Task: estimate the DFT (r2SCAN) result for the (10-10) surface plane of Sn6NiBa2 in No. 164 (spin polarization neglected).
Answer: γ_surf 0.4 J m-2

Task: estimate the DFT (r2SCAN) result for Ni10YLa in No. 47.
Answer: largest atom-resolved magnetic moment 0.51 μB, volume magnetization μ_0M 0.26 T, magnitude of the spin polarisation of the Fermi-level density of states 55 % and magnetic energy difference ΔE = E_other − E_FM (lowest-energy other order) 28 meV per magnetic atom

Task: estimate the the study of a defect (r2SCAN+rVV10, against HSE06's band edges) result for interstitial H in BiInTe3 in P21/m.
Answer: E_f(defect) at E_F = (E_V + E_C)/2 for the most favorable chemical potentials 1.15 eV

Task: estimate the DFT (r2SCAN) result for HgHf3N in No. 63 (face: (0 1 0), rich: Hg).
Answer: surface formation energy of the most stable termination of the (010) facet at the upper limit of the mercury chemical potential 1.32 J m-2 and work function of the most stable (010) termination in the Hg-rich limit 4.17 eV

Q: What does RPBE give for the (10-10) surface plane of Mo3NaTe3 in No. 176?
A: The H adsorption energy (RPBE) is 0.77 eV.

Task: estimate the DFT (r2SCAN) result for Ir4Ru5 in No. 166.
Answer: density 17.02 g/cm³, decomposition energy (negative if stable) 34 meV atom⁻¹, atomisation energy per atom 6.68 eV per atom and density of states at the Fermi energy 0.77 per eV per atom

As measured, Ag2BaGe2 (I4/mmm) has a volume of 22.42 Å³/atom (diffraction).
Task: estimate the DFT (PBEsol) result for Ag2BaGe2 in No. 139.
Answer: volume per atom 22 Å^3/atom

Q: What does DFT (r2SCAN) give for Pt2Co in No. 141?
A: The density is 17.53 g/cm³, the decomposition energy (negative if stable) is 26 meV atom⁻¹, the atomisation energy per atom is 5.49 eV per atom and the density of states at the Fermi energy is 0.80 per eV per atom.

Task: estimate the hybrid DFT (HSE06) result for Bi2Ba3Se6 in No. 12.
Answer: calculated energy gap 1.3 eV

Q: What does r2SCAN+rVV10 give for ordered Hf0.2Ti0.8Te2 in No. 12?
A: The formation enthalpy is -0.9 eV per atom.

Q: What does r2SCAN+U give for a neutral Vac_O center in Fe4SmLa3O12 in No. 6 (remark: 4f moments left out)?
A: The total magnetic moment change ΔM upon vacancy formation is 0.00 μB.

Task: estimate the DFT (r2SCAN) result for Al5Rh2 in No. 194.
Answer: compression modulus 142 GPa